Compound & Space group & System & Method & Remark & Result & lab value \\
\hline
InBiGaAlSb$_4$ & Aem2 & (100) plane strained biaxially by -2% & PET-OMat-S (machine-learned potential) & - & volume per atom 34.8 Å³/atom & - \\
Al$_2$SiGeO$_7$ & Cm & - & AM05 & doubtful: it includes the strain energy of another functional's geometry & formation energy from the elements -2.49 eV per atom & - \\
lead hafnium tin oxide Pb$_2$HfSnO$_6$ & P4/m & - & DFT-PBE & - & theoretical E$_g$^dir 2.397 eV & - \\
CdS (cadmium sulfide) & P6$_3$/mmc & - & DFT (LDA) & without LO-TO splitting & highest phonon wavenumber at q = 0 (without LO–TO splitting) 264 cm^-1 & CdS (F-43m): highest zone-centre phonon = 246 cm⁻¹ (film, 4.1 nm, 100 K, in situ resonant Raman) \\